## TeO3 (R-3c), at 15 GPa
GGA-PBE results
ΔV/V: -11.96 %

## CoCu (Fd-3m, No. 227)
DFT-LDA results
remark: doubtful: it includes the strain energy of another functional's geometry
E_f: 0.15 eV atom⁻¹

## TaSi5C6 (P3m1, No. 156)
r²SCAN results
average volume per atom: 11.0 Å3/atom

## rutile TiO2, (001)-plane biaxial strain: +2.25%
GW (G0W0@PBE) results
theoretical electronic band gap: 3.06 eV
experiment: unstrained TiO2 (rutile, P42/mnm): band gap 3.1 eV (bulk)

## hexagonal diamond Sn (P63/mmc)
PET-OMat-S (machine-learned potential) results
average volume per atom: 36.8 Å3/atom
experiment: Sn (I41/amd): volume 27.06 Å³/atom (298 K, diffraction)

## Cd2Bi (P6/mmm, No. 191)
DFT-LDA results
remark: without LO-TO splitting
highest optical phonon frequency at Γ: 139 cm^-1

## ordered Ge0.25Si0.75O2 (Immm, No. 71)
AM05 results
theoretical electronic band gap: 3.41 eV

## InGaAlSb3 (Imm2, No. 44), +1.5% shear deformation between [010] and [100]
GGA-PBEsol results
remark: without LO-TO splitting
highest optical phonon frequency at Γ: 316 cm^-1